DFT results

crystal & space group & theory & result & measured \\
\hline
Sc$_3$S$_2$ & R-3c & r2SCAN & wavelength of the dip in R(λ) 420 nm; reflectance at the dip minimum 34 % & - \\
WIrP & Pnma & r2SCAN & V$_{zz}$(W) -28.7 ×10²¹ V/m²; quadrupole asymmetry parameter for tungsten 0.39; V$_{zz}$(P) 5.86 ×10²¹ V/m²; quadrupole asymmetry parameter for phosphorus 0.82 & - \\
W$_3$CoB$_4$ & Pmm2 & r2SCAN & K$_0$ 342 GPa & - \\
CaIr4Ge2 & P42/mnm & r2SCAN & theoretical band-gap energy (incl. SOC) 0.00 eV & - \\
2H-AgInO$_2$ & - & r²SCAN shifted to the HSE06 gap & theoretical absorption edge offset above E$_g$ 1.85 eV; direct absorption onset at α = 10 μm⁻¹ 4.45 eV; direct absorption coefficient at 589 nm 0.00 per μm; limiting efficiency of a 0.5-micrometre-thick solar cell based on the direct absorption spectrum 1.3 % & - \\
C$_7$H$_4$BrN & P2$_1$/c & r²SCAN+rVV10 & Br quadrupolar coupling magnitude 565 MHz; frequency of the uppermost Br NQR line 283 MHz & - \\
Ti$_4$IrZn & P4/mmm & r2SCAN & ρλ along the worst axis 35.7 ×10⁻¹⁶ Ω m² & - \\
CaSeO$_4$ & Cmce & GW (G0W0@r²SCAN) & theoretical direct gap E$_g$^dir 7.60 eV; VBM quasiparticle weight Z 0.79; quasiparticle residue at the bottom of the conduction band 0.84; theoretical band-gap energy (incl. SOC) 7.34 eV; theoretical smallest direct gap including spin–orbit coupling (SOC) 7.60 eV & - \\
CoMnBr4 & C2/m & r²SCAN+U+rVV10 & V$_{zz}$(Co) 8.09 ×10²¹ V/m²; quadrupole asymmetry parameter for cobalt 0.10; Co quadrupolar coupling magnitude 82.1 MHz; frequency of the uppermost Co NQR line 17.6 MHz; V$_{zz}$(Mn) 0.53 ×10²¹ V/m²; quadrupole asymmetry parameter for manganese 0.68 & - \\
MgCoRhAl & F-43m & r2SCAN & net magnetization 0.00 μB per atom & - \\
BaTbAgTe$_3$ & Cmcm & r²SCAN+rVV10 & formation energy per atom -1.50 eV atom⁻¹ & - \\
YRu2IrB & P4/mmm & r2SCAN & optical dielectric constant (real part, 633 nm) 8.8; imaginary part of the dielectric function at 633 nm 12 & - \\
GeO$_2$ & Pna2$_1$ & HSE06 & theoretical direct gap E$_g$^dir 5.78 eV; theoretical band-gap energy (incl. SOC) 5.66 eV & GeO2 (rutile, P42/mnm): band gap = 4.68 eV, band gap = 4.68 eV (10 K, optical absorption) \\
Li$_2$AlH$_5$ & Cmcm & r2SCAN & energy offset between the first and second valence bands 0.33 eV & - \\
Sr$_3$Ag$_4$In$_7$ & C2/m & r2SCAN & formation energy per atom -0.39 eV atom⁻¹ & - \\
SrAu$_2$As$_4$ & Fddd & HSE06 & theoretical E$_{gap}$ 0.17 eV & - \\
Ba2MgZn3Ga4 & P-4m2 & r2SCAN & avg. Bader charge (Ba) 1.20 e; avg. Bader charge (Mg) 1.41 e; avg. Bader charge (Zn) -0.32 e; avg. Bader charge (Ga) -0.71 e & - \\
CaLa$_5$Te$_6$ & C2/m & r²SCAN+rVV10 & density of states at the Fermi level with spin-orbit coupling 0.54 per eV per atom & - \\
Ba$_3$WO$_6$ & P-1 & r²SCAN shifted to the HSE06 gap & direct absorption onset at α = 1 μm⁻¹ 4.63 eV; theoretical absorption edge offset above E$_g$ 0.35 eV; direct absorption onset at α = 10 μm⁻¹ 5.02 eV; direct absorption coefficient at 589 nm 0.00 per μm; limiting efficiency of a 0.5-micrometre-thick solar cell based on the direct absorption spectrum 0.0 % & - \\
Tl$_2$Np$_2$ZrSe$_6$ & C2/m & r²SCAN+rVV10 shifted to the HSE06 gap & long-wavelength refractive index 2.94; electronic part of the relative permittivity (ε$_{el}$) 8.66; index of refraction at 589 nm 2.51; Δn (long-wavelength limit) 0.439; birefringence at a wavelength of 589 nm 0.603; direct absorption onset at α = 1 μm⁻¹ 1.64 eV & - \\
SrMg$_2$N$_2$ & P-3m1 & HSE06 & theoretical E$_{gap}$ 2.91 eV & - \\
ScInSn & Cmcm & HSE06 & theoretical E$_{gap}$ 0.00 eV & - \\
K$_2$Sc$_2$NpSe$_6$ & C2/m & HSE06 & theoretical direct gap E$_g$^dir 2.42 eV & - \\
NaLaNiWO6 & P21/m & r²SCAN+U shifted to the HSE06 gap & direct absorption onset at α = 1 μm⁻¹ 4.59 eV; theoretical absorption edge offset above E$_g$ 0.08 eV; direct absorption onset at α = 10 μm⁻¹ 4.77 eV; direct absorption coefficient at 589 nm 0.00 per μm; limiting efficiency of a 0.5-micrometre-thick solar cell based on the direct absorption spectrum 0.0 % & - \\